sodium lithium sulfide (NaLi5S3) (space group Imm2); PET-OMat-S (machine-learned potential); ΔH_f -1.3 eV atom⁻¹
Hf2CN (space group R3m); SevenNet-0 (machine-learned potential); ΔH_f -1.1 eV atom⁻¹
MoAg intermetallic (space group Pmma); DFT-PBEsol; ΔH_f 0.5 eV atom⁻¹
Al2PN (space group R3m); r²SCAN+D4 (remark: doubtful: it includes the strain energy of another functional's geometry); ΔH_f -0.9 eV atom⁻¹
tantalum hafnium carbide (Ta3HfC4) (space group P4/mmm); PET-OMAD-S (machine-learned potential); ΔH_f -0.8 eV atom⁻¹
rock-salt CdSe; MACE-MPA-0 (machine-learned potential); ΔH_f -0.5 eV atom⁻¹; vs observed: CdSe (hexagonal, P63mc): formation enthalpy = -144.8 kJ/mol (298 K)
rock-salt MgS; DFT-PBE; ΔH_f -1.4 eV atom⁻¹; vs observed: formation enthalpy = -346 kJ/mol (298.15 K)
calcium copper antimonide (CaCu2Sb2) (space group P-3m1); PET-OMat-S (machine-learned potential); ΔH_f -0.3 eV atom⁻¹
hafnium zirconium carbide (HfZrC2) (space group I4_1/amd); WC (remark: doubtful: it includes the strain energy of another functional's geometry); ΔH_f -1.0 eV atom⁻¹
brucite MgH2O2 (space group P-3m1); MACE-MPA-0+D3(BJ) (machine-learned potential); ΔH_f -2.0 eV atom⁻¹; vs observed: formation enthalpy = -924.2 kJ/mol (298 K, crystalline)
rubidium potassium magnesium fluoride (RbKMg2F6) (space group Fm-3m); PBE+D4; ΔH_f -3.3 eV atom⁻¹
PtCuAl3 intermetallic (space group P3m1); DFT-PBE; ΔH_f -0.6 eV atom⁻¹
Sc2AlN3 (space group I4/mmm); LAK (remark: doubtful: it includes the strain energy of another functional's geometry); ΔH_f -1.7 eV atom⁻¹
L12 Pt3Cd; DFT-r2SCAN; ΔH_f -0.2 eV atom⁻¹
TiNbAl2 (space group I4/mmm); PET-OMat-S (machine-learned potential); ΔH_f -0.4 eV atom⁻¹
pyrite-type NiAs2 (space group Pa-3); WC (remark: doubtful: it includes the strain energy of another functional's geometry); ΔH_f -0.2 eV atom⁻¹
Zr2VCN2 (space group P-3m1); DFT-r2SCAN (remark: doubtful); ΔH_f -1.3 eV atom⁻¹
AgCuSn2 (space group P3m1); DFT-PBE (remark: doubtful: it includes the strain energy of another functional's geometry); ΔH_f 0.2 eV atom⁻¹
TiHfCN (space group P4/mmm); DFT-PBEsol; ΔH_f -1.4 eV atom⁻¹
A15 Nb3Sn (space group Pm-3n); DFT-PBE; ΔH_f -0.2 eV atom⁻¹; vs observed: NbSn0.3333 (alloy, Pm-3n): formation enthalpy = -21.59 kJ/mol (298 K, Knudsen effusion mass spectrometry at high temperature)
Hf2CB (space group R-3m); DFT-PBEsol; ΔH_f -0.7 eV atom⁻¹
ScInN2 (space group R3m); PET-OMat-S (machine-learned potential); ΔH_f -0.8 eV atom⁻¹
hafnium zirconium nitride (HfZr3N4) (space group I4/mmm); DFT-PBE; ΔH_f -1.8 eV atom⁻¹
Au2InSn intermetallic (space group P-6m2); DFT-r2SCAN; ΔH_f -0.2 eV atom⁻¹